DFT results

Ti$_4$Fe$_3$Zn$_5$ intermetallic (space group P$\bar{6}$m2, No. 187), double counting: fixed, bands: r2scan, kelvin: 600 / r²SCAN+DMFT at 600 K with a fixed double counting, paramagnetic / DMFT-calculated electronic gap of the paramagnet 0.0 eV / largest long-lived local moment along one axis in paramagnetic DMFT 0.76 μ_B / largest unscreened (instantaneous) local moment along one axis within DMFT 1.88 μ_B
CaCdO$_2$ (calcium cadmium oxide) (space group R$\bar{3}$m, No. 166) / HSE06 / calculated VBM–CBM gap 3.4 eV [measured: Cd0.5Ca0.5O (alloy, Fm-3m): optical gap 2.83 eV]
germanium dibromide (GeBr$_2$) (space group Fd$\bar{3}$m, No. 227) / r2SCAN / calculated VBM–CBM gap 2.8 eV
yttrium phosphate (YPO$_4$) (space group Pnma, No. 62) / r2SCAN / average volume per atom 15 Å^3/atom [measured: YPO4 (I41/amd): volume 11.90 Å³/atom (diffraction)]
In$_2$MoO$_5$ (indium molybdenum oxide) (space group P2$_1$/c, No. 14) / r²SCAN+U / magnetic moment per atom 0.0 Bohr magnetons per atom
TiTaN (titanium tantalum nitride) (space group P3m1, No. 156) / r2SCAN / density 10.52 g/cm³ / signed distance to the hull of all other phases (positive above) 42 meV atom⁻¹ / atomization energy per atom 7.08 eV atom⁻¹ / DOS(E$_F$) 0.26 per eV per atom
As$_2$LaSb (space group Cm, No. 8) / r²SCAN+rVV10 / density 6.48 g/cm³ / signed distance to the hull of all other phases (positive above) 22 meV atom⁻¹ / atomization energy per atom 4.20 eV atom⁻¹ / DOS(E$_F$) 0.01 per eV per atom
BiO$_5$RuSi (space group C2/c, No. 15) / r2SCAN / magnetic moment per atom 0.0 Bohr magnetons per atom